The (0001) surface of Cs2ZrB6O12 (R-3) was studied in r²SCAN+rVV10, where its valence band maximum below the vacuum level equals 5.86 eV.
behierite (TaBO4) (gap: HSE06, wavelength: 589, thickness: 500) was studied in an independent-particle absorption spectrum (r²SCAN, shifted to HSE06's gap), where its computed blueshift of the optical absorption onset from the electronic band gap equals 0.18 eV, its spread in the absorption edge across light polarizations equals 0.17 eV, its α(589 nm) equals 0.00 per μm, its theoretical maximum solar cell efficiency for a film 500 nm thick equals 0.0 %, its 589 nm refractive index equals 2.13 and its Δn(589 nm) equals 0.059.
GdCo4P4 (P4/mmm, #123) was studied in r2SCAN meta-GGA, where its density ρ equals 6.46 g/cc, its E_hull (compound itself excluded from the hull) equals 103 meV atom⁻¹, its atomisation energy per atom equals 4.73 eV/atom and its total density of states (TDOS) at E_F equals 0.46 per eV per atom.
RhTeI (P3m1, #156) was studied in vdW-DF-cx, where its density ρ equals 7.50 g/cc, its E_hull (compound itself excluded from the hull) equals 17 meV atom⁻¹ and its total density of states (TDOS) at E_F equals 0.27 per eV per atom.
Within r²SCAN+rVV10, ZrSnBr6 (P312, #149) is found to have a density ρ of 4.25 g/cc, an E_hull (compound itself excluded from the hull) of -1 meV atom⁻¹ and an atomisation energy per atom of 3.59 eV/atom.
Within DFT (PBE), CaRh2As2 (I4/mmm, #139) is found to have a density ρ of 6.96 g/cc, an atomisation energy per atom of 4.61 eV/atom and a total density of states (TDOS) at E_F of 0.82 per eV per atom.
Within r²SCAN+rVV10, LaThAu (Pnma, #62) (without spin polarization) is found to have a cell volume per atom of 29.1 Å³/atom.
When In2O3 (R-3c) is measured, the density is 7.3115 g/cm³ (α, corundum). When In2O3 (cubic, Ia-3) is measured, the cohesive energy is 4.4626 eV per atom (0 K). Within r2SCAN meta-GGA, corundum-type In2O3 (R-3c) is found to have a density ρ of 7.23 g/cc, an E_hull (compound itself excluded from the hull) of 21 meV atom⁻¹ and an atomisation energy per atom of 4.49 eV/atom.
RbZn2(SeO3)2(OH) (P-1) was studied in r2SCAN meta-GGA, where its energy of the self-trapped hole level above the valence band maximum equals 2.04 eV and its self-trapping energy of the hole polaron equals 0.66 eV.
Within r²SCAN+rVV10, Ca3PF3 (Pm-3m, #221) is found to have a ΔH_f of -2.88 eV/atom.
Ti8N5 (P-4m2, #115) was studied in r2SCAN meta-GGA, where its density ρ equals 5.02 g/cc, its E_hull (compound itself excluded from the hull) equals 44 meV atom⁻¹, its atomisation energy per atom equals 6.31 eV/atom and its total density of states (TDOS) at E_F equals 0.49 per eV per atom.
Within r²SCAN+rVV10, Zr2HgH2 (I4/mmm, #139) is found to have a ΔH_f of -0.49 eV/atom.
Within PBEsol with a tuned U, a hole polaron in rutile-type SnO2 strained by +1.5% and 0% is found to have a self-trapping energy of 0.164 eV, a hopping activation energy E_a of 0.401 eV and a vertical trap depth of 1.53 eV.
Within r2SCAN meta-GGA, the (11-1) face of Ba2Pd2Pb (C2/c, #15) is found to have an E_surf of 0.58 J/m2.
BaPd2Ge (Pmmn) was studied in r2SCAN meta-GGA, where its cell volume per atom equals 23.6 Å³/atom.
Experiment gives NaAlSiO4 (P32) a volume of 13.44 Å³/atom (300 K, diffraction). Within r2SCAN meta-GGA, NaAlSiO4 (Pnma) is found to have a cell volume per atom of 8.8 Å³/atom.
Within r²SCAN+rVV10, CsSrI3 (Pm-3m) is found to have a cell volume per atom of 51.4 Å³/atom.
Within r2SCAN meta-GGA, Al2B3 (R-3m) is found to have a ΔH_f of -0.02 eV/atom.
Within r²SCAN+rVV10, the (001) face of LaRhGe (Pmmn, #59) is found to have an E_surf of 0.72 J/m2.
Th2N2Se (P-3m1) was studied in r²SCAN+rVV10, where its net magnetic moment μ equals 0.00 μ_B/atom.
Within PBEsol, HfO2: polar orthorhombic HfO2 with 1 La, 1 O, 1 Y and 2 H added, and 2 Hf removed, in charge state −2, structure ff9621 is found to have an energy relative to the starting structure of -0.76 eV.
YAlO3 (R-3c, #167) was studied in r2SCAN meta-GGA, where its mean specific surface energy of the Wulff polyhedron equals 1.51 J/m2, its surface area fraction of the dominant form on the equilibrium crystal shape equals 49 %, its Wulff shape flatness equals 1.03, its elongation of the equilibrium morphology equals 1 and its energy of formation for a particle 5 nanometres in size equals -3.487 eV/atom.
Within r²SCAN+rVV10, Rb3Cu3Se2S (Cmcm, #63) (without spin polarization) is found to have a density ρ of 3.81 g/cc and an atomisation energy per atom of 3.41 eV/atom.
PbZrF6 (Cmme, #67) was studied in HSE06 hybrid DFT, where its computed smallest valence-to-conduction band separation at the same k-point equals 6.57 eV.
Within r²SCAN+rVV10, Rb2GeSe3 (C2/m, #12) is found to have a ΔH_f of -1.03 eV/atom.
Within r2SCAN meta-GGA, the (113) face of Sr3Rh8B6 (Fmmm, #69) is found to have an E_surf of 1.57 J/m2.
Within PBEsol, MoS2: monolayer MoS2 with 2 O and 2 H added, and 2 S removed, structure e2e60a is found to have an energy relative to the starting structure of -2.20 eV.
Within DFT (PBE), the (001) face of LiBaCoGe (P2_1/m, #11) (without spin polarization) is found to have an E_surf of 0.33 J/m2.
Pb in Ag at 295 °C and −0.5 GPa was studied in LDA (remark: positive pressure is hydrostatic tension), where its Ω_rel of the solute equals 9.65 Å³, its jump attempt frequency equals 1.74 THz, its overall activation energy for diffusion of solute atoms equals 1.58 eV and its common logarithm of the diffusion constant of the solute in cm²/sec equals -16.10.
TiSe3 (P2_1/m, #11) was studied in r²SCAN+rVV10, where its cell volume per atom equals 21.8 Å³/atom.
Y2NiRh (Fm-3m, #225) was studied in r2SCAN meta-GGA, where its density ρ equals 7.19 g/cc, its E_hull (compound itself excluded from the hull) equals 36 meV atom⁻¹, its atomisation energy per atom equals 5.17 eV/atom and its total density of states (TDOS) at E_F equals 0.53 per eV per atom.
The (111) face of Li2PtSb (F-43m, #216) was studied in r²SCAN+rVV10, where its E_surf equals 0.76 J/m2.